## Ti3Mg2 in R-3m, -2.4% biaxial strain in the (0001) plane
PBEsol results
atomic volume: 17.7 A^3/atom

## BaSrPb4Te6 in C2/m, under uniaxial strain of -1.2% in the [010] direction
rev-vdW-DF2 results
energy difference ΔE with respect to the unstrained lattice: 0.679 meV/atom
uniaxial tensile stress (negative in compression): -0.480 GPa

## BaCaCu2Ga2 in P-3m1
vdW-DF3-opt1 results
atomic volume: 22.2 A^3/atom

## fcc gold, under uniaxial strain of +0.75% in the [111] direction
optB86b-vdW results
remark: doubtful: the k-mesh, or the interpolation on it, may be too coarse
atomic volume: 17.5 A^3/atom
experiment: unstrained Au (Fm-3m): volume = 16.96 Å³/atom (diffraction)